DFT results

1. lanarkite-type Pb2MoO5, uniaxial strain ∥ [010]: +1%: HSE06@PBE calculated VBM–CBM gap 3.98 eV [observed: unstrained Pb2MoO5 (C2/m): band gap = 4.25 eV (single crystal, optical absorption edge)]
2. GeCO4 [F-43m]: GW (G0W0@PBE) calculated VBM–CBM gap 6.84 eV
3. Mg2Pt3O8 [P63mc]: HSE06 calculated VBM–CBM gap 2.92 eV
4. monoclinic GaAl2 [C2/c], under an applied pressure of 12 GPa: RPBE calculated VBM–CBM gap 0.00 eV
5. tetragonal Mg3FeTe4 [P-4m2], +2.4% isotropic strain within the (110) plane: LDA calculated VBM–CBM gap 0.00 eV
6. orthorhombic Sc2PbS4 [Pnma], +2.4% (001) biaxial strain, out-of-plane dimension fixed: PBE0 calculated VBM–CBM gap 3.22 eV
7. rhombohedral ordered InP0.6As0.4 [R3m], under an applied pressure of 6 GPa: PW91 calculated VBM–CBM gap 0.40 eV [observed: InP0.6As0.4 (alloy, F-43m): band gap = 0.93 eV (film, 4 K, photoluminescence)]
8. cubic Cs2SeBr6 [Fm-3m], -0.5% isotropic strain within the (001) plane: PBE calculated VBM–CBM gap 1.46 eV
9. trigonal Cu3Fe3SSe5 [P3m1], +3% isotropic strain within the (0001) plane: rev-vdW-DF2 calculated VBM–CBM gap 0.00 eV
10. Pb3S2Se [I4/mmm]: HSE06@PBE calculated VBM–CBM gap 0.75 eV
11. cubic HfPtSi [F-43m]: HSE06 calculated VBM–CBM gap 1.76 eV
12. BiSbSeTe2, sheet: PBE+D3(BJ) calculated VBM–CBM gap 0.73 eV